At the DFT-r2SCAN level, RuAl2 (space group Fddd, No. 70) (-2% biaxial strain in the (001) plane) shows a volume of 13.3 Å³/atom.

At the SevenNet-0 (machine-learned potential) level, Sn3SiGe4 (space group Amm2, No. 38) shows a volume of 27.8 Å³/atom.

According to DFT-PBEsol, HfIn2 (space group P4/mmm, No. 123) has a volume of 22.8 Å³/atom.

At the Hartree-Fock level, Pb2AlNbO6 (space group I4/m) shows a volume of 12.2 Å³/atom.

According to DFT-r2SCAN, α-Bi2O3 (space group P21/c) (+1.6% biaxial strain in the (001) plane) has a volume of 17.1 Å³/atom. When unstrained Bi2O3 (P21/c) is measured, the volume is 16.47 Å³/atom (diffraction).

At the r2SCAN+D4 level, CuAlS2 (space group P6_3/mmc, No. 194) shows a volume of 18.3 Å³/atom. Experiment gives CuAlS2 (I-42d) a volume of 18.38 Å³/atom (diffraction).

According to DFT-HSE06, InCu3S2 (space group C2/m, No. 12) has a volume of 18.3 Å³/atom.

According to PET-OMat-S (machine-learned potential), inverse spinel Cd2SnO4 (space group Imma) has a volume of 14.7 Å³/atom. Measurements on Cd2SnO4 (Pbam) find a volume of 12.51 Å³/atom (diffraction).

According to DFT-r2SCAN, MgZnSe2 (space group P-4m2) (+0.75% biaxial strain in the (001) plane) has a volume of 24.6 Å³/atom.

According to DFT-PBEsol, Ca2SnO4 (space group Pbam, No. 55) (-3% biaxial strain in the (001) plane) has a volume of 12.4 Å³/atom. As measured, unstrained Ca2SnO4 (Pbam) has a volume of 13.02 Å³/atom (diffraction).

At the DFT-PBEsol level, ZnCdO2 (space group P4/mmm, No. 123) (+2.4% uniaxial strain along [001]) shows a volume of 11.6 Å³/atom.

According to vdW-DF3-opt2, Sc3RuAg2 (space group P4/mmm, No. 123) (-1% uniaxial strain along [001]) has a volume of 18.3 Å³/atom.

According to DFT-r2SCAN, Sc8Si3C3 (space group C2, No. 5) has a volume of 17.3 Å³/atom.

According to r2SCAN-L, PdNiGe (space group P4/nmm, No. 129) has a volume of 13.8 Å³/atom.

At the DFT-r2SCAN level, Ca2SrWO6 (space group C2/m, No. 12) shows a volume of 14.0 Å³/atom.

According to DFT-PBEsol, Hf2CN4 (space group P-3m1, No. 164) (-2% uniaxial strain along [0001]) has a volume of 12.1 Å³/atom.